Computed values

L12 AgAu3 was studied in optB88-vdW, where its ν_VRH equals 0.420, its polycrystalline longitudinal sound velocity equals 3.155 km/s, its S-wave velocity of the polycrystalline material equals 1.173 km/s and its θD from the mean sound velocity equals 151.8 K. Within GGA-PBEsol, aluminum antimonide (AlSb) (F-43m) is found to have a ν_VRH of 0.273, a Vickers hardness (empirical model) of 4.388 GPa, a polycrystalline longitudinal sound velocity of 4.682 km/s, a S-wave velocity of the polycrystalline material of 2.617 km/s and a θD from the mean sound velocity of 282.0 K. Experimentally, AlSb (F-43m) has a Poisson's ratio of 0.268 (isotropic average of measured elastic constants), a Knoop hardness of 4 GPa, a longitudinal speed of sound of 4.85 km/s (298 K), a transverse speed of sound of 2.84 km/s and a Debye temperature of 292 K (referred to 0 K).